DFT results

CuAl7 [C2/m, no. 12] by DFT-PBEsol => average volume per atom 15 Å³ per atom
ordered W0.25Mo0.75S1.5Se0.5 [Cm, no. 8], pressure: 2 GPa by r2SCAN+D3(BJ) => maximum first-shell Se–neighbour separation r_max 2.520 Å, relative volume variation -3.642 %
HfTiO4 [P2/c], +0.8% biaxial strain in the (001) plane by WC => computed E_g 3.1 eV; vs experiment: HfTiO4 (orthorhombic, Pbcn): optical gap 3.42 eV (film, as deposited, indirect allowed transition, XPS Hf:Ti 0.48:0.52, optical absorption)
hexagonal WN [P-6m2, no. 187], uniaxially strained by +0.75% along [11-20] by DFT-PBE => lowest q = 0 optical phonon frequency ν_opt (minus sign if imaginary) 446.2 cm^-1
Li16Sb2N8O [R-3, no. 148], pressure: 6 GPa by PET-OMat-S (machine-learned potential) => average volume per atom 9 Å³ per atom
SrCaSi [Pnma, no. 62] by DFT (r2SCAN) => CBM effective mass 0.25 mₑ
YInAlN3 [Imm2] by PET-MAD-S 1.6 (machine-learned potential) => formation enthalpy -1.0 eV per atom
KMgSb [P6_3mc, no. 186] by PET-OMat-S (machine-learned potential) => average volume per atom 40 Å³ per atom; vs experiment: KMgSb (P4/nmm): volume 31.65 Å³/atom (diffraction)
zincblende GaN [F-43m, no. 216] by DFT (LDA) => formation enthalpy -0.8 eV per atom; vs experiment: GaN (P63mc): formation enthalpy -160 kJ/mol (298 K, thermochemical tables)
carobbiite (KF) by DFT-PBE => average volume per atom 20 Å³ per atom; vs experiment: volume 19.11 Å³/atom (diffraction)
SrLa2P2Cl2 [Cc], -1% biaxial strain in the (001) plane by DFT-PBE => average volume per atom 27 Å³ per atom
Pb2NbSnO6 [P4/mmm, no. 123], pressure: 15 GPa by MACE-MPA-0 (machine-learned potential) => average volume per atom 13 Å³ per atom
Ru2FeNi [C2/m, no. 12], +1.2% equibiaxial strain in (001) by DFT-PBEsol => net spin moment 0.5 μB per atom
NbMo [Cmmm, no. 65], -3% equibiaxial strain in (001) by DFT-PBE => average volume per atom 16 Å³ per atom
RuIrSi4 [R-3m], +1% biaxial strain in the (0001) plane by DFT-PBEsol => DOS near E_F (about ±0.2 eV) 0.535 states/eV per atom
Nb3AsP2 [Fdd2, no. 43] by DFT-PBEsol (remark: without LO-TO splitting) => ω_max(Γ) 400 cm^-1
WV3O8 [C2/m, no. 12] by SCAN => net spin moment 0.4 μB per atom
GaAlB2N4 [Cm] by GW (G0W0@PBE) => computed minimum vertical band gap 5.528 eV
hexagonal HfB2, uniaxially strained by +0.8% along [0001] by SCAN => average volume per atom 10 Å³ per atom; vs experiment: unstrained HfB2 (P6/mmm): volume 9.90 Å³/atom (diffraction)
Ca3PbF8 [Pm-3m, no. 221] by SevenNet-0 (machine-learned potential) => lowest q = 0 optical phonon frequency ν_opt (minus sign if imaginary) 74.66 cm^-1
rocksalt GaP [Fm-3m, no. 225] by GFN1-xTB (tight binding) => energy relative to wurtzite 341.6 meV per atom
MgZn2S3 [P3m1] by DFT-PBE => formation enthalpy -1.0 eV per atom
SnIn2ZrO6 [R32, no. 155] by DFT-PBE => average volume per atom 14 Å³ per atom
ordered K0.5Li0.5O4I [R-3m, no. 166] by MACE-MPA-0 (machine-learned potential) (remark: without LO-TO splitting) => ω_max(Γ) 852 cm^-1